[DFT (PBEsol)] Ba₅P₄ [Cmce, #64], +3% (001) biaxial strain (remark: without LO-TO splitting): maximum zone-center phonon frequency (no LO-TO splitting) = 367 cm⁻¹
[PET-MAD-S 1.6 (machine-learned potential)] GaCa₄P [P4/mmm, #123] (remark: without LO-TO splitting): maximum zone-center phonon frequency (no LO-TO splitting) = 206 cm⁻¹
[HSE06 hybrid DFT] ordered In₀.₂Al₀.₈P₀.₆As₀.₄ [Imm2, #44], -2.4% (001) biaxial strain (remark: without LO-TO splitting): maximum zone-center phonon frequency (no LO-TO splitting) = 464 cm⁻¹
[SevenNet-0 (machine-learned potential)] CsRbTe [P4/nmm, #129] (remark: without LO-TO splitting): maximum zone-center phonon frequency (no LO-TO splitting) = 71 cm⁻¹
[DFT-LDA] LaScO3 [P21/m] (remark: without LO-TO splitting): maximum zone-center phonon frequency (no LO-TO splitting) = 617 cm⁻¹
[Stillinger-Weber (force field)] ZnCd₅SSe₅ [R3, #146], +0.5% (0001) biaxial strain (remark: without LO-TO splitting): maximum zone-center phonon frequency (no LO-TO splitting) = 353 cm⁻¹
[DFT (PBEsol)] CuHf₅ [P4/mmm, #123] (remark: without LO-TO splitting): maximum zone-center phonon frequency (no LO-TO splitting) = 152 cm⁻¹
[DFT (PBEsol)] ordered Cd₀.₅Hg₀.₅BeTe₂ [P3m1, #156] (remark: without LO-TO splitting): maximum zone-center phonon frequency (no LO-TO splitting) = 479 cm⁻¹
[DFT (PBEsol)] RuMo₂ [I4/mmm, #139], fixed Ta₂Ru cell (remark: without LO-TO splitting): maximum zone-center phonon frequency (no LO-TO splitting) = 221 cm⁻¹
[HSE06 hybrid DFT] PdAg4Sn [C2/m] (remark: without LO-TO splitting): maximum zone-center phonon frequency (no LO-TO splitting) = 167 cm⁻¹
[optB88-vdW] white tin (tin) (remark: without LO-TO splitting): maximum zone-center phonon frequency (no LO-TO splitting) = 120 cm⁻¹ [observed: highest zone-centre phonon 132.5 cm⁻¹ (β-Sn, Γ5 mode, neutron scattering)]
[PET-MAD-S 1.6 (machine-learned potential)] SrRaSTe [R3m, #160] (remark: without LO-TO splitting): maximum zone-center phonon frequency (no LO-TO splitting) = 190 cm⁻¹
[DFT (PBEsol)] AlCo₂Cr [Fm3̄m, #225], -1% (001) biaxial strain (remark: without LO-TO splitting): maximum zone-center phonon frequency (no LO-TO splitting) = 369 cm⁻¹
[r2SCAN meta-GGA] Ag2AuTlTiTe4 [P-42m] (remark: without LO-TO splitting): maximum zone-center phonon frequency (no LO-TO splitting) = 267 cm⁻¹
[PET-OMat-S (machine-learned potential)] TlLiKSb [R3m, #160] (remark: without LO-TO splitting): maximum zone-center phonon frequency (no LO-TO splitting) = 316 cm⁻¹
[PET-OMat-S (machine-learned potential)] ScAgAu [I4mm] (remark: without LO-TO splitting): maximum zone-center phonon frequency (no LO-TO splitting) = 211 cm⁻¹
[r2SCAN meta-GGA] Ni₂LaP₂ [I4/mmm, #139], fixed ZrNi₂P₂ cell (remark: without LO-TO splitting): maximum zone-center phonon frequency (no LO-TO splitting) = 425 cm⁻¹
[DFT (PBEsol)] Sc3ZrO [Pm-3m] (remark: without LO-TO splitting): maximum zone-center phonon frequency (no LO-TO splitting) = 356 cm⁻¹
[PET-OMat-S+D3(BJ) (machine-learned potential)] BiRuNb [F4̄3m, #216] (remark: without LO-TO splitting): maximum zone-center phonon frequency (no LO-TO splitting) = 214 cm⁻¹
[DFT (PBEsol)] TiCsO₆Cl [P312, #149], (0001) plane strained biaxially by +2.4%, remaining dimensions unchanged (remark: without LO-TO splitting): maximum zone-center phonon frequency (no LO-TO splitting) = 709 cm⁻¹
[DFT (PBEsol)] Sc5Co4Pd [P4/mmm] (remark: without LO-TO splitting): maximum zone-center phonon frequency (no LO-TO splitting) = 315 cm⁻¹
[HSE06 hybrid DFT] Al₂CuTi [P4/mmm, #123], fixed ScCuAl₂ cell (remark: without LO-TO splitting): maximum zone-center phonon frequency (no LO-TO splitting) = 308 cm⁻¹
[r2SCAN meta-GGA] Co₄TiGe₃ [I4/mmm, #139] (remark: doubtful; without LO-TO splitting): maximum zone-center phonon frequency (no LO-TO splitting) = 310 cm⁻¹
[PET-OMat-S (machine-learned potential)] RbInAsH [P3m1] (remark: without LO-TO splitting): maximum zone-center phonon frequency (no LO-TO splitting) = 1354 cm⁻¹
[DFT (PBEsol)] double perovskite InAgCs₂F₆ [Fm3̄m, #225] (remark: without LO-TO splitting): maximum zone-center phonon frequency (no LO-TO splitting) = 472 cm⁻¹
[PET-OMat-S+D3(BJ) (machine-learned potential)] Sn₂CaSe₃ [Immm, #71], shear strain of +2.25% between the [001] and [010] directions (remark: without LO-TO splitting): maximum zone-center phonon frequency (no LO-TO splitting) = 192 cm⁻¹
[HSE06 hybrid DFT] cesium strontium bromide (CsSrBr₃) [Pnma, #62] (remark: without LO-TO splitting): maximum zone-center phonon frequency (no LO-TO splitting) = 176 cm⁻¹
[BEEF-vdW] Co₃Ni₂Pt [P4/mmm, #123] (remark: without LO-TO splitting): maximum zone-center phonon frequency (no LO-TO splitting) = 251 cm⁻¹
[SevenNet-0 (machine-learned potential)] ZnNiPtTi [I4̄m2, #119], -2.25% strain applied along the [100] axis (remark: without LO-TO splitting): maximum zone-center phonon frequency (no LO-TO splitting) = 185 cm⁻¹
[r²SCAN+D3(BJ)] Sn₂VS₃Se₃ [R3, #146], (0001) plane strained biaxially by +2.4%, remaining dimensions unchanged (remark: without LO-TO splitting): maximum zone-center phonon frequency (no LO-TO splitting) = 346 cm⁻¹
[DFT (PBEsol)] cubic diamond (carbon), +1.2% strain applied along the [111] axis (remark: without LO-TO splitting): maximum zone-center phonon frequency (no LO-TO splitting) = 1307 cm⁻¹ [observed: unstrained C (diamond, Fd-3m): highest zone-centre phonon 1332 cm⁻¹ (single crystal, T2g, Raman)]
[DFT (PBEsol)] cadmium telluride (CdTe) [P3m1, #156] (remark: without LO-TO splitting): maximum zone-center phonon frequency (no LO-TO splitting) = 162 cm⁻¹ [observed: CdTe (F-43m): highest zone-centre phonon 141 cm⁻¹ (Raman scattering)]